Computed values

Compound, Space group, Case, Theory, Result, observed
orthorhombic ZnSiN2, Pna21, "(100) surface, 5.3 Å film", DFT-PBE, calculated band gap 2.15 eV, -
In₆Te₄SeS, No. 8, -, SevenNet-l3i5+D3(BJ) (machine-learned potential), ΔE_f -0.35 eV/atom, -
NbVN₂(11-20) surface, No. 156, thickness t = 7.7 Å, DFT-PBEsol, surface energy σ 1.67 J m⁻², -
Zr₁₀Al₃Sb₃, No. 189, "germanium substituting for aluminum (Ge_Al), 1 of 6 replaced", DFT-PBE, substitution energy E_sub -0.90 eV, -
WMoO₆, No. 99, "neutral oxygen vacancy defect (Vac_O) (next to 1 Mo), simulation box of 32 atoms", WC, calculated largest eigenvalue gap in the neighborhood of the Fermi level 0.227 eV; calculated electronic gap between occupied and empty levels 0.000 eV, -
HfZrO₄ (hafnium zirconate), No. 65, "(010) slab, thickness t = 13.8 Å", HSE06@PBE, calculated band gap 5.51 eV, -
cubic tantalum(IV) carbide(001) surface, -, thickness t = 11.1 Å, DFT-PBE, vacuum work function 3.61 eV, "work function 4.3 eV ((001) face, experiment quoted from Aizawa)"
RbBH₄ (rubidium tetrahydridoborate), -, "slab model of the (001) surface, film thickness ~10 Å, plane indexed on the ordered lattice, F replacing the outermost H atoms", optB88-vdW, CBM depth below vacuum 0.77 eV, -